First-principles data

Calculations on LuFe2Ga [Pnma] with GGA-PBE yield an energy of formation of -0.14 eV/atom.
With rev-vdW-DF2, we obtain for MoReSe4 [P-6m2] a lattice constant a of 3.299 Å, a lattice constant c of 12.87 Å, a density of 8.186 g/cm³ and a mean distance to the nearest neighbour of 2.537 Å.
Calculations on CSi9 [I-4] with GFN1-xTB (tight binding) yield a bulk modulus of 104 GPa.
Calculations on ordered ZnTe0.25Se0.75 [P-43m] with Stillinger-Weber (force field) (remark: without LO-TO splitting) yield a top optical phonon of 323 cm-1.
With RPBE, we obtain for In2Ga2PBi3 [Pmm2] a density of states within about 0.2 eV of the Fermi level of 0.081 states/eV per atom.
Calculations on CaSrTi2O6 [Amm2] (-2% biaxial strain in the (001) plane) with r2SCAN+D3(BJ)-ATM yield a mean electron mass of 0.64 m_e.
Calculations on ordered Zr0.75Ti0.25O2 [C222] with PW91 yield a mean electron mass of 0.83 m_e.
With r²SCAN, we obtain for Cu2CoF6 [P-3m1] a largest spin moment on one atom of 2.880 μB.
Calculations on Li3CaGaTe4 [P-43m] with HSE yield a computed band gap of 1.44 eV.
Calculations on corundum-type In2O3 [R-3c] (-1% biaxial strain in the (0001) plane) with PET-OMat-S+D3(BJ) (machine-learned potential) yield an energy relative to the unstrained cell of 2.371 meV/atom and a mean in-plane stress, positive in tension of -2.925 GPa.
Measurements on PtAs2 (Pa-3) find a volume of 17.70 Å³/atom (diffraction). With r²SCAN, we obtain for PtAs2 [Pa-3] a volume of 18.1 Å³/atom.
As measured, ZrO2 (monoclinic, P21/c) has a highest zone-centre phonon of 753 cm⁻¹ (powder, Raman spectroscopy). With GGA-PBE, we obtain for cubic ZrO2 [Fm-3m] (remark: without LO-TO splitting) a top optical phonon of 550 cm-1.
Calculations on Cd3In [Pm-3m] with GGA-PBE yield a lowest optical phonon at the zone centre (negative if imaginary) of 51.80 cm⁻¹.
Calculations on Pb2HfTiO6 [P4/mmm] (at 15 GPa) with MACE-MPA-0 (machine-learned potential) yield a volume of 12.5 Å³/atom.
Calculations on InAuO [Cmme] with MACE-MPA-0 (machine-learned potential) yield a volume of 21.6 Å³/atom.
With PET-OMAD-S (machine-learned potential), we obtain for ordered Sn2.5Ge0.5C2 [R3m] (remark: doubtful: it includes the strain energy of another functional's geometry) an energy of formation of 0.73 eV/atom.
With r²SCAN, we obtain for MnFePdNi [Pmm2] a density of states within about 0.2 eV of the Fermi level of 0.581 states/eV per atom, a mean Fermi velocity of 4.614 10⁵ m/s, a spin polarisation near the Fermi level of -52.99 % and a largest spin moment on one atom of 3.772 μB.
As measured, AlP (F-43m) has a smallest direct gap of 3.62 eV. Calculations on zinc-blende aluminum monophosphide with GGA-PBE yield a computed smallest direct gap of 3.258 eV.
Calculations on ordered Ge1.5Si1.5N4 [P-6] (+1% uniaxial strain along [0001]) with PET-OMat-S (machine-learned potential) yield a volume of 11.7 Å³/atom.
Calculations on DyV2Ni10 [Immm] with GGA-PBE yield a lattice constant a of 4.646 Å, a lattice constant b of 8.258 Å and a lattice constant c of 8.327 Å.
Calculations on WSeO6 [P4/mmm] with GGA-PBE yield a density of 5.504 g/cm³, a mean distance to the nearest neighbour of 1.882 Å, a lattice constant a of 3.796 Å, a lattice constant c of 7.512 Å and a mean distance from the Se site to its 6 nearest neighbours of 1.883 Å.
Calculations on MgCdZn2Se4 [Cm] with PBE+D3(BJ) yield an energy of formation of -0.75 eV/atom.
With GGA-PBEsol, we obtain for Ni3Ag3Sn2 [P4mm] (at 10 GPa) a density of states within about 0.2 eV of the Fermi level of 0.429 states/eV per atom.
When unstrained BaZrO3 (Pm-3m) is measured, the volume is 14.73 Å³/atom (diffraction). Calculations on cubic BaZrO3 [Pm-3m] (+1% biaxial strain in the (110) plane) with GGA-PBEsol yield a volume of 14.9 Å³/atom.
With GGA-PBEsol, we obtain for YHfCo11 [Imm2] a volume of 12.2 Å³/atom.
With GGA-PBE, we obtain for K2AgCoF6 [Fm-3m] (+1% biaxial strain in the (001) plane, other dimensions held) (remark: doubtful: the cells may differ in a second way, such as a distortion that only some of them made, so their differences needn't come from the stated change) a mean distance to the nearest neighbour of 2.211 Å, a shortest distance from Ag to its first shell of neighbours of 2.337 Å and a longest distance from Ag to its first shell of neighbours of 2.370 Å.
With GGA-PBEsol, we obtain for SnAl [P63/mmc] a volume of 28.3 Å³/atom.
Calculations on ordered Cd0.8Zn0.2Te [R3m] with GGA-PBEsol yield a lattice constant a of 4.527 Å, a lattice constant c of 55.67 Å, a density of 5.813 g/cm³ and a mean distance to the nearest neighbour of 2.755 Å.
With SevenNet-0 (machine-learned potential), we obtain for InGa3As2Sb2 [Cmm2] (+2% biaxial strain in the (001) plane) a lowest optical phonon at the zone centre (negative if imaginary) of 60.84 cm⁻¹.
Calculations on LaPt2GeAs [Pmm2] with DFT-LDA (remark: doubtful: it includes the strain energy of another functional's geometry) yield an energy of formation of -0.96 eV/atom.
Calculations on Ba2ZrTiSe6 [P-3m1] (at 1.5 GPa) with GGA-PBEsol yield a volume of 25.3 Å³/atom.
With AM05, we obtain for LaScN2 [P4/mmm] (on the lattice of LaLuN2) (remark: doubtful: differences from other cells or methods may come from unequal k-meshes, smearings or other settings) a lowest optical phonon at the zone centre (negative if imaginary) of -447.7 cm⁻¹.